DFT results

Within HSE06+D3(BJ), SnZnSe2 in R3m is found to have an effective mass of electrons of 0.33 m_0. CdI2-type silicon(IV) sulfide in P-3m1 (-1% [11-20] uniaxial strain) was studied in PET-OMat-S+D3(BJ) (machine-learned potential), where its frequency of the lowest Γ-point optical mode (negative values denote imaginary frequencies) equals 229.8 cm^-1. SnBi4S7 in P-3m1 (under uniaxial strain of +2.4% in the [11-20] direction, other dimensions fixed) was studied in r2SCAN+rVV10 (remark: without LO-TO splitting), where its maximum zone-center phonon frequency (no LO-TO splitting) equals 257 cm^-1. CsMgH2F in P4/mmm was studied in HSE06, where its calculated minimum direct band gap equals 3.977 eV and its hole effective mass mh* harmonically averaged over directions equals 0.597 m_0. Within optB86b-vdW, Fe4Ga4SiGe in C2/m (remark: not the ground state; doubtful: it includes the strain energy of another functional's geometry) is found to have an enthalpy of formation of -0.15 eV/atom. Within LDA, VSnS2Se2 in P-3m1 (+1% equibiaxial strain in (0001)) is found to have a net magnetic moment μ of 0.17 μ_B/atom. Within DD-r2SCANH, cesium hexafluorotitanate(IV) (Cs2TiF6) in P-3m1 is found to have a calculated Eg of 10.09 eV. Within PBEsol+SOC, ilmenite-type MnGeO3 in R-3 is found to have a calculated minimum direct band gap of 1.300 eV. Ca4BiTeSBr in I-4m2 was studied in BEEF-vdW, where its calculated Eg equals 1.31 eV. Within GAM, In4Al2PSb5 in P3m1 (+3% biaxial strain in the (0001) plane) is found to have a frequency of the lowest Γ-point optical mode (negative values denote imaginary frequencies) of 20.10 cm^-1. AuInSn2 in P4mm was studied in PBEsol (remark: doubtful), where its S-wave velocity of the polycrystalline material equals 0.693 km s⁻¹ and its Debye temperature from elastic constants equals 82.41 K. B4P2AsSb in Amm2 was studied in WC, where its calculated Eg equals 0.53 eV. Within vdW-DF2, WNi in P4/mmm (on the lattice of WIr) is found to have a density of electronic states g(E) within roughly 0.2 eV on either side of the Fermi level of 1.081 states/eV per atom, an average Fermi velocity of 3.581 10⁵ m/s and a largest atomic spin magnetic moment of 0.000 μ_B. Within r2SCAN+D3(BJ), SrZrF6 in Cmme is found to have a V/N of 13.7 Å³/atom. Within MACE-MPA-0 (machine-learned potential), ZnHgSn2As4 in I-4 is found to have an enthalpy of formation of -0.09 eV/atom. Sc3PtRh2Ga3 in P-62m was studied in HSE06 (remark: doubtful: it includes the strain energy of another functional's geometry), where its enthalpy of formation equals -1.07 eV/atom. Ba2CaMgZn2Se6 in C2/m was studied in LDA, where its V/N equals 24.6 Å³/atom. Within PET-MAD-S 1.6 (machine-learned potential), WCu2In in P4/mmm is found to have a bulk modulus B of 131 GPa. In the lab, unstrained CuSeO3 (Pnma) shows a saturation moment per atom of 0.16 μB (powder, SQUID magnetometry in 1 T). CuSeO3 in P21/m (on the lattice of AgSeO3) was studied in HISS, where its net magnetic moment μ equals 0.20 μ_B/atom. Within PBEsol, Mg3HgSe4 in Cmmm is found to have a V/N of 21.2 Å³/atom. Within PBEsol, CaSnS2 in P21/m (in the unit cell of SrSnS2) is found to have an avg. NN distance rNN of 2.766 Å and a mean bond length between the Ca site and its 6 nearest neighbours of 2.911 Å. Sc6Sn2SiTe3 in C2/m (at p = 1 GPa) was studied in HSE06, where its V/N equals 24.4 Å³/atom. Within GW (G0W0@HSE06), AuInSe2 in C2 is found to have a calculated minimum direct band gap of 1.916 eV. Within PBEsol, YPt2NiB in P4/mmm is found to have a density of electronic states g(E) within roughly 0.2 eV on either side of the Fermi level of 0.640 states/eV per atom.